With HSE06, we obtain for bismuth manganite (BiMnO3) (P6_3cm, no. 185) a calculated bandgap of 1.7 eV. Measurements on BiMnO3 (monoclinic distorted perovskite, C2/c) find a band gap of 0.9 eV (powder, soft X-ray emission and absorption). Calculations on TiMo6S8 (titanium molybdenum sulfide) (R-3, no. 148) with PBEsol yield a density of 5.86 g/cm3, an energy relative to competing phases of 88 meV/atom and a density of states at the Fermi energy of 0.38 per eV per atom. Calculations on Ti7B3 (titanium boride) (P2_1/m, no. 11) with r²SCAN yield a density of 4.58 g/cm3, an energy relative to competing phases of 16 meV/atom and a density of states at the Fermi energy of 0.56 per eV per atom. With r²SCAN, we obtain for MnIrB (manganese iridium boride) (Amm2, no. 38) a heat of formation of -0.4 eV/atom. With r2SCAN+rVV10, we obtain for Sr2ZnGeS5 (Pbca) a heat of formation of -1.5 eV/atom. With r2SCAN+rVV10, we obtain for Bi2MnHfS6 (bismuth manganese hafnium sulfide) (Pbcn, no. 60) a magnetic moment per atom of 0.0 μB per atom. With r2SCAN+rVV10, we obtain for ScVAsSe2 (C2/m, no. 12) a largest site-resolved magnetic moment of 1.95 Bohr magnetons, a μ_0M of 0.00 T, an absolute value of the spin polarization at E_F of 0.00 % and an energetic preference for ferromagnetism over the lowest-lying alternative ordering of -20 meV per magnetic atom. Calculations on RhInSb2 (rhodium indium antimonide) (P2_1/c, no. 14) with r2SCAN+rVV10 yield a magnetic moment per atom of 0.0 μB per atom. Calculations on ZnInTe (zinc indium telluride) (Pmm2, no. 25) with r2SCAN+rVV10 yield a magnetic moment per atom of 0.0 μB per atom. With r²SCAN, we obtain for NiNbO4 (nickel niobium oxide) (C2/m, no. 12) a heat of formation of -2.1 eV/atom. Calculations on Cu3NiO6 (copper nickel oxide) (R-3, no. 148) with r2SCAN+U yield a density of 5.91 g/cm3, an energy relative to competing phases of 66 meV/atom and a density of states at the Fermi energy of 0.19 per eV per atom. With r²SCAN, we obtain for Pd3C2 (palladium carbide) (R-3m, no. 166) a density of 10.06 g/cm3, an energy relative to competing phases of 274 meV/atom, a crystal binding energy relative to isolated atoms of 5.23 eV/atom and a density of states at the Fermi energy of 0.43 per eV per atom. With r²SCAN, we obtain for Mn2Ga6P (manganese gallium phosphide) (P2_12_12, no. 18) a magnetic moment per atom of 0.0 μB per atom. Calculations on the Ti-Co-Cu-Al compound Ti2Co3CuAl2 (Pn-3m, no. 224) with r²SCAN yield a density of 6.41 g/cm3, an energy relative to competing phases of 34 meV/atom, a crystal binding energy relative to isolated atoms of 4.83 eV/atom and a density of states at the Fermi energy of 0.46 per eV per atom. Calculations on VPd3S (vanadium palladium sulfide) (Cc, no. 9) (double counting: fixed, bands: pbesol, kelvin: 600) with PBEsol+DMFT at 600 K with a fixed double counting, paramagnetic yield a gap in the paramagnetic DMFT spectral function of 0.0 eV, a max. long-lived local moment m_z (DMFT, PM phase) of 2.10 Bohr magnetons and a max. local √⟨m_z²⟩ (DMFT) of 2.65 Bohr magnetons. With r²SCAN, we obtain for PtHg2 (P4/mmm) an atomic volume of 22 Å3/atom. Measurements on it find a volume of 21.33 Å³/atom (diffraction). With r²SCAN, we obtain for Y2MgPdO5 (yttrium magnesium palladium oxide) (P4_2/mmc, no. 131) an atomic volume of 12 Å3/atom. With r²SCAN, we obtain for Na2Ba5Sr10Si32 (sodium barium strontium silicide) (P1, no. 1) a heat of formation of -0.4 eV/atom. Calculations on Na4SrLa3Ta2V6O24 (R32, no. 155) with r²SCAN yield a heat of formation of -2.9 eV/atom. With r²SCAN, we obtain for Sc6Ni12Cu6Ga14Ge (Pmm2, no. 25) a heat of formation of -0.5 eV/atom. With r²SCAN, we obtain for MgAlGeN3 (P2_1, no. 4) a heat of formation of -1.0 eV/atom. With G0W0@r2SCAN, before the exciton, we obtain for gamma-gallium(II) selenide a calculated fundamental gap from G0W0 without electron–hole interaction of 2.07 eV. With r²SCAN, we obtain for NbInSn (P2/m) (no spin) a heat of formation of 0.0 eV/atom. Calculations on Cr5Ge (P-3m1) with r²SCAN yield a density of 6.76 g/cm3, an energy relative to competing phases of 25 meV/atom, a crystal binding energy relative to isolated atoms of 3.53 eV/atom and a density of states at the Fermi energy of 0.27 per eV per atom.